Simulation summary

Q: What does PET-OMAD-S (machine-learned potential) give for half-Heusler titanium cobalt antimonide (uniaxial [110] strain of -3%, laterally clamped)?
A: The energy relative to the unstrained structure is 11.30 meV atom⁻¹ and the uniaxial tensile stress (negative in compression) is -7.421 GPa.

Task: estimate the HSE06 result for CsZnInBr6 (P312).
Answer: computed E_gap 3.96 eV

Task: estimate the r²SCAN result for TiCoGe2Si2 (R3m).
Answer: DOS within ~0.2 eV of EF 0.319 states/eV per atom, intraband plasma frequency ωp (isotropic average) 3.769 eV, free-carrier plasma energy in the ab plane 3.667 eV, c-axis Drude plasma frequency 3.966 eV, ⟨ρλ⟩ (orientational average) 18.44 10⁻¹⁶ Ω m² and basal-plane ρλ 19.14 10⁻¹⁶ Ω m²

Task: estimate the LDA result for rock-salt AlSb (Fm-3m).
Answer: cell volume per atom 22.6 Å3/atom
Experimentally, AlSb (F-43m) has a volume of 28.86 Å³/atom (diffraction).